First-principles data

Formula, Symmetry, System, Functional, Result, observed
diamond (C), -, -, r2SCANh, static dielectric constant 5.7, "static permittivity = 5.5 (diamond, undoped)"
tetragonal CeVO₄, "I4₁/amd, no. 141", -, revPBE+D3, a 7.313 angstrom; c lattice constant 6.464 angstrom, "a = 7.383, c = 6.485 Å (zircon)"
ZrIrSn intermetallic, "P6̄2c, no. 190", with r2SCAN cell and atomic positions, RPA, E_coh 6.35 eV/atom, -
barium chromium oxide (Ba₃Cr₂O₈), "R3̄m, no. 166", -, PBE0, atomic volume 15.7 Å³/atom, volume = 15.74 Å³/atom (diffraction)